First-principles data

We ran DFT (PBEsol) on rhombohedral SnPbTe$_{2}$ [R3m, #160] (+2.4% uniaxial strain along [1-100]) (remark: without LO-TO splitting) and found that its top optical phonon is 126 cm-1. In the lab, unstrained Pb0.5Sn0.5Te (alloy, cubic rocksalt, Fm-3m) shows a highest zone-centre phonon of 29.04 cm⁻¹ (5 K, inelastic neutron scattering).
When orthorhombic InCaCl$_{3}$ [Cmcm, #63] (on the lattice of CaInBr3) is calculated with DFT (PBEsol) (remark: without LO-TO splitting), the top optical phonon is 221 cm-1.